NiPtAl2 (P4/mmm), +4.5% shear strain between [100] and [001] by HSE06 => D(E) averaged from about 0.2 eV below to about 0.2 eV above EF 0.270 states/eV per atom, average electron speed at the Fermi level 9.826 10⁵ m/s, elastic strain energy 8.901 meV atom⁻¹, σ_shear 4.866 GPa
V5NbTa8 (Pm, #6), -3% uniaxial strain along [100] by PBEsol => average volume per atom 15.9 Å³/atom
dititanium carbide (P-3m1, #164) by SCAN => average volume per atom 13.1 Å³/atom
Pb2TiCaO6 (P4mm, #99) by PBEsol => enthalpy of formation -2.07 eV/atom
KLi2ICl2 (I-42m, #121), on the lattice of Li2TlICl2 by HSE06 => calculated E_gap 5.55 eV
Al2SSeTe (Cm) by vdW-DF2 => enthalpy of formation -0.94 eV/atom
Ge4SeSTe2 (I-4, #82) by r2SCAN => enthalpy of formation 0.17 eV/atom
ordered Si0.5Ge0.125Sn0.375 (P3m1, #156), +0.8% biaxial strain in the (0001) plane by N12 => average volume per atom 25.4 Å³/atom
Ga4B3P7 (Imm2, #44) by PBEsol => electron effective mass m* 0.33 m0
Ga2Sc3Na3N6 (P-6, #174) by LDA (remark: doubtful: it includes the strain energy of another functional's geometry) => enthalpy of formation -0.72 eV/atom
yttrium orthoaluminate perovskite, +3% biaxial strain in the (100) plane by r2SCAN => calculated direct band gap 5.924 eV
Zr2FeN (P63/mmc) by TM => magnetic moment per atom 0.26 Bohr magnetons per atom
LiNbO3-type zinc metastannate, +1.5% biaxial strain in the (11-20) plane by HSE06 => unit-cell edge length a 5.317 Å, unit-cell parameter c 14.25 Å, theoretical density 6.720 g/cm3, avg. NN distance rNN 2.016 Å, smallest first-neighbour distance of oxygen 2.002 Å, longest O–neighbour distance in the first coordination sphere 2.375 Å [experiment: unstrained ZnSnO3 (R3c): a = 5.262, c = 14.003 Å (powder)]
CrMoFe2As4 (Pm) by HISS => D(E) averaged from about 0.2 eV below to about 0.2 eV above EF 0.227 states/eV per atom, spin polarization near the Fermi level 40.97 %, maximum spin magnetic moment on a single atom 3.270 Bohr magnetons
Al4Cu3CoTa4 (Amm2, #38), at 10 GPa by r2SCAN => longest Co–neighbour distance in the first coordination sphere 2.854 Å, volume change -4.684 %
B6NP5 (Pmm2), +3% biaxial strain in the (001) plane, other dimensions held by DD-RSH-CAM => calculated direct band gap 1.657 eV, median optical transition energy 6.970 eV
Al2Cu3Pt2 (R3m, #160) by vdW-DF2 => D(E) averaged from about 0.2 eV below to about 0.2 eV above EF 0.406 states/eV per atom
SnPt6W (P4/mmm, #123) by PBEsol => D(E) averaged from about 0.2 eV below to about 0.2 eV above EF 0.816 states/eV per atom, polycrystalline shear modulus in the Voigt-Reuss-Hill approximation 71.36 GPa, VRH Young's modulus 195.6 GPa, C11 362.4 GPa, C12 214.5 GPa, C13 196.3 GPa
Cd2LaRh (Cmcm) by LDA => calculated E_gap 0.00 eV
BaCeMn2O6 (P4/mmm) by PBEsol => magnetic moment per atom 0.78 Bohr magnetons per atom
ZrIr6Al (P4/mmm), +1% uniaxial strain along [001] by HSE06 => D(E) averaged from about 0.2 eV below to about 0.2 eV above EF 0.567 states/eV per atom, elastic strain energy 1.018 meV atom⁻¹, axial stress under uniaxial loading (tensile positive) 2.474 GPa
GaNiAgSc (P-6m2, #187) by HSE06 => calculated E_gap 0.00 eV
ScGe3O6H3 (R3m), at 6 GPa by BLYP => hole effective mass (harmonic mean over directions) 3.567 m0
Co2Fe5Mn (Pmmm, #47) by PBEsol => magnetic moment per atom 2.12 Bohr magnetons per atom
AuAg (P4/nmm) by PBEsol+SOC => D(E) averaged from about 0.2 eV below to about 0.2 eV above EF 0.286 states/eV per atom
PdCo2CrN (P4/mmm, #123) by BEEF-vdW => magnetic moment per atom 1.01 Bohr magnetons per atom
PbZrO3 (P21/m), +2.4% uniaxial strain along [010] by HSE06 => calculated E_gap 3.97 eV
Pt2Si3 (P63/mmc), +1% biaxial strain in the (10-10) plane by r2SCAN => average volume per atom 16.0 Å³/atom
Cu7CdO8 (P3m1, #156) by PBEsol => D(E) averaged from about 0.4 eV below to about 0.4 eV above EF 1.032 states/eV per atom
ditantalum silicide (I4/mcm, #140), +1.6% uniaxial strain along [110] by r2SCAN => average volume per atom 16.1 Å³/atom
Rb3NiO2 (P42/mnm), no spin by SCAN (remark: doubtful: it includes the strain energy of another functional's geometry) => ΔE relative to the ferromagnetic (FM) start 653.0 meV per Ni atom
TiZrTaSe6 (P3m1), -3% biaxial strain in the (0001) plane by r2SCAN+rVV10 => D(E) averaged from about 0.2 eV below to about 0.2 eV above EF 0.355 states/eV per atom, elastic strain energy 19.27 meV atom⁻¹, average of the two in-plane principal stresses (tension taken as positive) -4.788 GPa